{"compound": "Mo₅NbW₂", "space_group": "C2/m", "method": "MACE-MPA-0 (machine-learned potential)", "ΔH_f [eV/atom]": 0.0}
{"compound": "CaCd₂Se₄Zn", "space_group": "R3m", "system": "pressurized to 2 GPa", "method": "HSE06", "unit cell dimension a [Å]": 4.257, "unit-cell edge length c [Å]": 42.59, "theoretical density [g cm⁻³]": 4.816, "average nearest-neighbour interatomic distance [Å]": 2.577, "smallest first-neighbour distance of selenium [Å]": 2.432, "maximum first-shell Se–neighbour separation r_max [Å]": 2.838}
{"compound": "Al₃Ga₂N₅", "space_group": "I4/mmm", "system": "[110]–[001] shear strain: +3.6%", "method": "PET-MAD-S 1.6 (machine-learned potential)", "lattice thermal conductivity at room temperature, averaged over x, y and z [W m⁻¹ K⁻¹]": 16.87, "κ_ph(300 K) perpendicular to the c axis [W m⁻¹ K⁻¹]": 18.78, "isotropic average of the lattice thermal conductivity tensor at room temperature in the absence of isotopic disorder [W m⁻¹ K⁻¹]": 16.94}
{"compound": "white tin (tin)", "system": "(100)-plane biaxial strain: +1.6%", "method": "optB88-vdW", "volume [Å³/atom]": 29, "experimental value": "unstrained Sn (I41/amd): volume 27.05 Å³/atom (diffraction)"}
{"compound": "Al₄As₃Ga₂N₃", "space_group": "Cm", "system": "-0.8% uniaxial deformation along [100]", "method": "PET-MAD-S 1.6 (machine-learned potential)", "volume [Å³/atom]": 16}
{"compound": "Bi₂O₆SrZr", "space_group": "R3", "system": "pressurized to 4 GPa", "method": "HSE12s", "calculated bandgap energy [eV]": 4.3}
{"compound": "In3BN2P2", "space_group": "P-4m2", "system": "+0.75% biaxial strain in the (001) plane", "method": "r2SCAN", "volume [Å³/atom]": 17}
{"compound": "IrSn₈Zn₃", "space_group": "Pm-3m", "method": "r2SCAN", "remark": "without LO-TO splitting", "ω_max(Γ) [cm⁻¹]": 152}
{"compound": "GePb₂Si₅", "space_group": "P3m1", "method": "PET-OMat-S (machine-learned potential)", "compression modulus [GPa]": 55}
{"compound": "AgCa₂GaSe₄", "space_group": "I-42m", "method": "HSE06", "calculated bandgap energy [eV]": 2.3}
{"compound": "Mg₄Se₂SnTe₃", "space_group": "R3m", "system": "(0001)-plane biaxial strain: +1%", "method": "PET-OMat-S (machine-learned potential)", "min. optical phonon freq. at Γ (imag. as negative) [cm⁻¹]": 43.17}
{"compound": "Ta2W2MoN5", "space_group": "P3m1", "method": "PBEsol", "C33 [GPa]": 766.9, "C44 [GPa]": 155.7, "Voigt-Reuss-Hill Poisson ratio ν_VRH": 0.272, "longitudinal acoustic velocity (polycrystalline average) [km s⁻¹]": 6.692, "transverse sound velocity v_t of the polycrystalline aggregate [km s⁻¹]": 3.744, "elastic Debye temperature θ_D [K]": 571.0}
{"compound": "AsBa₂CaNa₃P₂", "space_group": "Amm2", "method": "AM05", "volume [Å³/atom]": 27}
{"compound": "Al₂In₃P₄Sb", "space_group": "Imm2", "method": "HSE06", "ΔH_f [eV/atom]": -0.4}
{"compound": "LaCu2Si3", "space_group": "P6/mmm", "method": "HSE06", "compression modulus [GPa]": 108}
{"compound": "MgTe₂Zn", "space_group": "P-4m2", "system": "-1.2% uniaxial deformation along [001]", "method": "HSE06", "calculated bandgap energy [eV]": 2.5}
{"compound": "PdSnZr", "space_group": "P6₃/mmc", "method": "r2SCAN+rVV10", "ΔH_f [eV/atom]": -0.7}
{"compound": "Ba₂H₂Te", "space_group": "I4/mmm", "method": "r2SCAN", "mean clamped-ion dielectric constant": 5.126, "static refractive index n(0) averaged over directions": 2.264, "extraordinary minus ordinary refractive index": -0.034}
{"compound": "C₃O₈Si", "space_group": "C2", "method": "HSE06+BSE", "ground-state direct-exciton binding energy [eV]": 1.712, "lowest bright exciton energy [eV]": 7.958, "refractive index at λ = 589 nm from the Bethe–Salpeter equation": 1.773}
{"compound": "Ba₂Se₆WZn", "space_group": "Fm-3m", "method": "SCAN", "remark": "doubtful: it includes the strain energy of another functional's geometry", "ΔH_f [eV/atom]": -1.0}
{"compound": "ZrRhNiCu", "space_group": "Pmmm", "system": "+1.5% uniaxial strain along [001]", "method": "PET-OMAD-S (machine-learned potential)", "volume [Å³/atom]": 14}
{"compound": "ClSbSe", "space_group": "C2/m", "method": "LDA", "calculated bandgap energy [eV]": 0.7}
{"compound": "Ag₂SSe₃Y₂", "space_group": "Cm", "method": "r2SCAN", "min. optical phonon freq. at Γ (imag. as negative) [cm⁻¹]": 40.98, "mean clamped-ion dielectric constant": 6.776, "static refractive index n(0) averaged over directions": 2.603}
{"compound": "Ag2ZnSnS4", "space_group": "I-42m", "system": "+0.5% biaxial strain in the (001) plane", "method": "BEEF-vdW", "min. optical phonon freq. at Γ (imag. as negative) [cm⁻¹]": 42.72}
{"compound": "Hg2Mg2STe2Se", "space_group": "Amm2", "system": "on the lattice of Cd2Mg2STe2Se", "method": "LDA", "calculated smallest valence-to-conduction band gap at the same k-point [eV]": 0.226}
{"compound": "Ir₃Li", "space_group": "P4/mmm", "method": "v2-sregTM", "remark": "doubtful", "N(E) within ~0.2 eV of E_F [states/eV per atom]": 0.678}
{"compound": "c-boron arsenide", "system": "(110)-plane biaxial strain: -1%", "method": "DD-r2SCANH", "calculated bandgap energy [eV]": 1.7, "experimental value": "unstrained BAs (zincblende, F-43m): band gap 1.82 eV"}
{"compound": "BaMgCu2", "space_group": "R-3m", "method": "PBEsol", "electrical resistivity at 300 K [micro-ohm cm]": 22}
{"compound": "C₄GeSi₄Sn", "space_group": "Cm", "method": "r2SCAN", "theoretical density [g cm⁻³]": 4.474, "average nearest-neighbour interatomic distance [Å]": 1.962, "unit cell dimension a [Å]": 17.39, "unit-cell edge length b [Å]": 3.250, "unit-cell edge length c [Å]": 4.792, "β angle of the conventional unit cell [deg]": 105.5}
{"compound": "Ca₄GeTe₅", "space_group": "I4", "method": "HISS+SOC", "calculated bandgap energy [eV]": 2.5}
{"compound": "CaSe₂SnSr₂Te₂", "space_group": "P2/m", "method": "PBEsol", "longitudinal acoustic velocity (polycrystalline average) [km s⁻¹]": 3.910, "transverse sound velocity v_t of the polycrystalline aggregate [km s⁻¹]": 2.235, "elastic Debye temperature θ_D [K]": 235.2}
{"compound": "AlCoNiRh", "space_group": "Pmmm", "method": "HSE06", "remark": "doubtful: it relaxed to a cell whose proportions differ from the given one's by over 8%", "volume [Å³/atom]": 13}